formula, space group, system, theory, remark, ionization potential [eV], experimental value
Bi1 F1 S1, -, "sulfur-site oxygen (O(S)) in a sheet, 14.3% O", HSE06, doubtful, 7.6, -
O5 Pb1 Ti2, Pmmn, "(100) surface plane, 7.4 Å film", PBEsol, -, 5.8, -
4H-AgI, P63mc, "sheet, 4 layers", rVV10, doubtful, 5.8, -
Cd1 Na2 Se4 Si1, I-4, "(100) surface plane, 16.7 Å film", HSE06, -, 6.2, -
Mg2CdS2Se, Cmc21, "(010) surface, 10.7 Å film", SCAN, -, 6.4, -
ordered BaSe0.5Te0.5, Pmmn, "(010) surface plane, 16.9 Å film", SCAN, -, 4.4, -
Br6 Mn1 V2, C2/m, "2D slab, 2 layers", SOGGA, not the ground state, 4.4, -
Hf1 I6 Na2, -, 2D slab, HSE06, -, 7.2, -
As2 B1 Ga2 Sb1, Imm2, "(100) surface plane, 3.9 Å film", HSE06, -, 5.6, -
ordered Ca2NCl0.5I0.5, R-3m, "(11-20) surface plane, 9.2 Å film", HSE12s, -, 3.7, -
ordered Rb0.5K0.5ZnP, P-3m1, "(11-20) surface plane, 8.1 Å film", r2SCAN, -, 3.7, -
Lu1 Na1 Se2, R-3m, "(11-20) surface plane, 6.0 Å film", sX-LDA, -, 5.0, -
Se2 Te1, C2, "2D slab, 1 layer", rVV10, -, 5.5, -
As1 Cu1 Ge1 S1, R3m, "(11-20) surface plane, 9.6 Å film", optB86b-vdW, -, 5.0, -
Be1 Cd2 Se1 Te2, Imm2, "(010) surface plane, 8.5 Å film", TASK, -, 5.2, -
Sb2 Se3, P2_1/c, "2D slab, 1 layer", TM, -, 5.2, "Sb2 Se3 (orthorhombic, Pbnm setting, Pnma): ionisation energy = 5.13 eV ((100) face, XPS valence band edge and secondary electron cut-off)"
PbFAt, P4/nmm, "sheet, 2 layers", rSCAN, -, 6.2, -
Cl2 H1 Rb3, -, "(11-20) surface slab, about 9 Å thick ({110} on the underlying cubic axes), with Cs for the outermost Rb", PBEsol, -, 3.7, -
Cs1 S2 Sc1, P6_3/mmc, "(11-20) surface plane, 3.8 Å film", HSE06, -, 5.5, -
B1 Cs1 F4, Pnma, "(010) surface plane, 8.7 Å film", HISS, -, 10.9, -
RbTlAu2I4, I222, "(001) surface, 8.7 Å film", PBEsol, -, 5.8, -
O2 Sn1, P-3m1, "2D slab, 3 layers", r²SCAN+D3(BJ), -, 8.6, O2 Sn1 (P42/mnm): ionisation energy = 7.9 eV
Se3 Y2, C2/c, "(010) surface plane, 12.0 Å film", WC, -, 5.5, -
MgCd3Zn2S6, -, "(10-10) film, about 12 Å thick ({11-20} on the underlying hexagonal axes), with Se for the outermost S", r2SCAN, -, 6.4, -
AlB3P2As2, P3m1, "(11-20) surface, 8.4 Å film", vdW-DF, -, 5.0, -
Bi2Te3, -, sheet, r2SCAN, -, 5.5, -
Br3 Ca1 K1, R-3, "(11-20) surface plane, 7.6 Å film", TM, -, 6.8, -
K2SnBr4, C2/m, "(110) surface, 8.1 Å film", HSE06, -, 6.4, -
Ba3 F3 N1, P2_1/m, "(010) surface plane, 8.0 Å film", LDA, -, 1.6, -
Be1 Cd3 S2 Te2, R3m, "(11-20) surface plane, 4.2 Å film", HSE12, -, 6.5, -
Cs4 O4 Rh1, I4/m, "(100) surface plane, 8.6 Å film", r²SCAN+D3(BJ), not the ground state, 2.0, -
SrHN, Cmcm, "(001) surface, 13.6 Å film", LDA, -, 3.0, -